Calculated properties

When Ca2SnO4 (orthorhombic Pb2PtO4-type, Pbam) is measured, a = 5.75, b = 9.699, c = 3.266 Å (powder XRD, on the paper's own axes). According to r2SCAN meta-GGA, dicalcium stannate (Ca2SnO4) (Pbam, orthorhombic) (at 9 GPa) has a lattice constant a of 5.648 Å, a lattice constant b of 9.459 Å, a lattice constant c of 3.213 Å, a density of 5.086 g/cm³, a mean distance to the nearest neighbour of 2.121 Å and a shortest distance from Ca to its first shell of neighbours of 2.299 Å.
At the PET-OMat-S (machine-learned potential) level, KYO2 (P63/mmc) shows a volume of 16.4 Å³/atom.
According to PET-OMat-S+D3(BJ) (machine-learned potential), α-cadmium diphosphide (ε_[010] = -1.5%, uniaxial) has an energy relative to the unstrained cell of 0.852 meV/atom and a uniaxial stress, positive in tension of -0.788 GPa.
At the r2SCAN meta-GGA level, Al1 Nb2 Ta1 (P4/mmm, tetragonal) shows a resistivity times mean free path, ρλ (along c) of 11.52 10⁻¹⁶ Ω m².
According to DFT (PBEsol), C1 Sc1 Te1 Y1 (P-6m2, hexagonal) has a phonon-limited resistivity at 300 K of 57.3 μΩ cm.
Experiment gives Zn2P2O7 (C2/c) a formation enthalpy of -600 kcal/mol, or -2.365 eV/atom (single crystal, 298.15 K). According to DFT-LDA, thortveitite-type dizinc pyrophosphate (remark: doubtful: it includes the strain energy of another functional's geometry) has an energy of formation of -2.25 eV/atom.
At the HSE06 hybrid DFT level, Ge2 Mg3 Pt1 Si3 (P-62m, hexagonal) shows a volume of 17.1 Å³/atom.
At the r2SCAN+D3(BJ)-ATM level, Ca6 S5 Se1 (C2/m, monoclinic) shows a computed smallest direct gap of 3.320 eV.
According to r2SCAN meta-GGA, Cd1 Mg3 S1 Se1 Te2 (Cm, monoclinic) has a mean distance from the Mg site to its 4 nearest neighbours of 2.657 Å.
According to HSE06 hybrid DFT, Cd2 Fe3 Si1 (R-3m, rhombohedral) (+1.6% equibiaxial strain in (0001)) has a net moment of 1.42 μB/atom.
Experiment gives unstrained Al4CO4 (orthorhombic) a refractive index of 2.01 (at 589 nm, greatest principal value). At the r2SCAN meta-GGA level, aluminium tetraoxycarbide (Al4CO4) (Cmc21, orthorhombic) (ε_[010] = +2%, uniaxial) shows a lowest optical phonon at the zone centre (negative if imaginary) of 155.8 cm⁻¹, a mean electronic relative permittivity of 3.134 and a long-wavelength refractive index (mean over directions) of 1.770.
According to HSE06 hybrid DFT, Ga2NP (Pmc21) has a computed band gap of 1.08 eV.